Simulation summary

Compound	Space group	Case	Theory	Remark	Result	experimental value
Co3Pt2	P-3m1	(0001) plane strained biaxially by -0.75%	PBEsol+DMFT	-	calculated band-gap energy 0.00 eV	-
MgAl2SnO6	P-3m1	under 6 GPa	LDA	-	V/N 10.2 Å³/atom	-
tungsten diboride	R-3m	-	BEEF-vdW	-	V/N 9.6 Å³/atom	WB2 (P6/mmm): volume = 8.03 Å³/atom (diffraction)
Ta2Rh3	I4/mmm	-	PET-OMat-S (machine-learned potential)	-	V/N 16.0 Å³/atom	-
MoSi2-type Zr2Pd	-	-	EAM (force field)	-	V/N 21.0 Å³/atom	volume = 19.87 Å³/atom (diffraction)
ScSeTe	P-1	-	PBEsol	-	bulk modulus K 47 GPa	-
In2Al3N3P2	R3m	[0001] axis strained uniaxially by +1.5%	r2SCAN	-	⟨ε⊥⟩ -0.398 %	-
HgZn4S3Se2	I-4m2	-	PBEsol	-	C13 58.68 GPa; C33 93.38 GPa; C44 36.94 GPa; Poisson's ratio from the Hill-averaged bulk and shear moduli 0.326; vL (polycrystal) 4.386 km s⁻¹; shear sound speed (polycrystalline) 2.227 km s⁻¹	-
cadmium silicon arsenide	Amm2	-	MS-B86bl	doubtful: it includes the strain energy of another functional's geometry	energy per atom referenced to the I-42d atomic arrangement 142.6 meV per atom	-
PdAu4Ag3	I4/mmm	-	SevenNet-l3i5 (machine-learned potential)	-	V/N 17.7 Å³/atom	-
β-CuCNS	R3m	under uniaxial strain of +1.6% in the [11-20] direction, other dimensions fixed	MACE-MPA-0 (machine-learned potential)	-	energy difference ΔE with respect to the unstrained lattice 0.624 meV per atom; σ (uniaxial, tension positive) 0.700 GPa	-
Ga3B3N4As2	Amm2	-	SCAN+rVV10	-	N(E) within ~0.4 eV of EF 0.158 states/eV per atom	-
Fe2Pt	C2/m	-	PBEsol	-	V/N 12.9 Å³/atom	-
Sr3As2	R-3c	-	r2SCAN	without LO-TO splitting	ω_max(Γ) 163 1/cm	-
Co3Ni	I4/mmm	-	r2SCAN	-	V/N 10.7 Å³/atom	-
KIrTe2	R-3m	-	MACE-MPA-0 (machine-learned potential)	-	V/N 28.6 Å³/atom	-
Ba3BiAs4	Immm	[001] axis strained uniaxially by +1.5%	r²SCAN+SOC	doubtful	N(E) within ~0.2 eV of EF 0.372 states/eV per atom	-
Nb2Mo3Se10	Cm	-	BEEF-vdW	doubtful: it includes the strain energy of another functional's geometry	ΔHf -0.70 eV/atom	-
PbCd2Te3	P3m1	-	r2SCAN	-	calculated band-gap energy 1.18 eV	-
Hg2Be3Se3Te2	Cm	under uniaxial strain of +2% in the [010] direction, other dimensions fixed	GW (G0W0@r²SCAN)	-	calculated band-gap energy 1.54 eV	-
LuZrSbO6	P312	lattice parameters set to LaZrSbO6 values	M06-SX	-	calculated band-gap energy 4.88 eV	-
BaVO3	P21/m	lattice parameters set to SrVO3 values	B1WC	-	maximum spin magnetic moment on a single atom 0.966 μ_B	-
YCo2Ge2	I4/mmm	-	LDA+U	-	N(E) within ~0.4 eV of EF 0.722 states/eV per atom	-
WSi8	I4/mmm	-	r2SCAN	-	V/N 13.6 Å³/atom	-
Sr3Ga2As4	C2/m	[010] axis strained uniaxially by +1%	PBEsol	-	V/N 25.9 Å³/atom	-
cinnabar (HgS)	P3221	at 1.5 GPa	HSE06+D3	-	calculated minimum direct band gap 2.229 eV; harmonic mean of the directional hole effective masses 0.998 m0	HgS (P3121) at ambient pressure: band gap = 2.1 eV (red form)
KCN5O2	Cc	-	HSE06	-	V/N 14.7 Å³/atom	-
C10H10O4Te2	P-1	under 1.5 GPa	SG4	doubtful: the cell may not be fully relaxed	average electron effective mass 1.67 m0	-
MgSnB4	P6/mmm	-	PBEsol	without LO-TO splitting	ω_max(Γ) 599 1/cm	-
ZnAsP	P3m1	-	PBEsol	-	V/N 17.0 Å³/atom	-
ruthenium tetroxide	C2/c	(001) plane strained biaxially by -1%	PET-MAD-S 1.6+D3(BJ) (machine-learned potential)	-	V/N 15.0 Å³/atom	-
ZnPb4S4Se	R3m	-	PET-OMAD-S (machine-learned potential)	-	ΔHf -0.51 eV/atom	-